First-principles data

compound  symmetry  case  theory  volume [Å³ per atom]  expt.
O4 Ta1 Ti1  I-4m2, tetragonal  -  r2SCAN meta-GGA  13  -
Al2 B2 Fe3  Cmmm, orthorhombic  -  MACE-MPA-0 (machine-learned potential)  10  -
Co6 Fe1 Ga4 Mn1  I4/mmm, tetragonal  -  SevenNet-0 (machine-learned potential)  12  -
NiPt4Al5  P3m1  -  GGA-PBEsol  15  -
Al1 N1  Fm-3m, cubic  uniaxial strain ε = -2% along [110]  r2SCAN meta-GGA  8  unstrained Al1 N1 (P63mc): volume = 10.43 Å³/atom (diffraction)
W4Cr9  R-3m  -1.6% biaxial strain in the (0001) plane  HSE06 hybrid DFT  12  -
Co3 Ir1 Sb4 Ti4  P-43m, cubic  -  r2SCAN meta-GGA  17  -
Hg2 Pb3 S6 Sn1  P3m1, trigonal  -  MS1  24  -
As1 Mn1 Mo1  P-43m, cubic  uniaxial strain ε = +1.5% along [110]  GGA-PBEsol  15  -
GeSi5  P-3m1  +1% uniaxial strain along [0001]  GFN1-xTB (tight binding)  22  -
Ge1 O8 Ti2 Zr1  Cm, monoclinic  -  PET-OMat-S (machine-learned potential)  12  -
Mg1 S6 Se1 Zn6  R3m, rhombohedral  (0001) biaxial strain, ε = -1%  GGA-PBEsol  20  -
F2 K1 O8 Rb1 Se2  P1, triclinic  (010) biaxial strain, ε = -3%  GGA-PBEsol  16  -
Pb1 S2 Sn1  P4/mmm, tetragonal  -  PET-MAD-S 1.6 (machine-learned potential)  26  -
Ca4 Ni1 Pd3 Zn2  C2, monoclinic  -  HSE06 hybrid DFT  21  -
Al16 Cu1 Rh1 Ru6  C2/m, monoclinic  (001) biaxial strain, ε = +1%  PET-OMAD-S (machine-learned potential)  14  -
B1 Ga1 Mg1 S1 Se2 Te1  P1, triclinic  -  PET-MAD-S 1.6 (machine-learned potential)  24  -
Mn1 Si1  Pm-3m, cubic  -  DFT-LDA  10  Mn1 Si1 (P213): volume = 11.84 Å³/atom (diffraction)
greenockite (CdS)  -  uniaxial strain ε = +1% along [1-100]  HSE06 hybrid DFT  26  unstrained CdS (P63mc): volume = 25.12 Å³/atom (diffraction)
Co2 Sn1 Ti1  P4/mmm, tetragonal  (001) biaxial strain, ε = -1%  r2SCAN meta-GGA  14  unstrained Co2 Sn1 Ti1 (Fm-3m): volume = 13.96 Å³/atom (diffraction)
CdSnZn2Te4  I-4  -  GGA-PBEsol  33  -
Al5 As2 Ga1 P4  Cm, monoclinic  (001) biaxial strain, ε = +2%  GGA-PBEsol  22  -
C2 P2 Ti3 V1  P-3m1, trigonal  uniaxial strain ε = +1.2% along [0001]  HSE06 hybrid DFT  12  -
Al1 Mg3  I4/mmm, tetragonal  -  GGA-PBEsol  21  -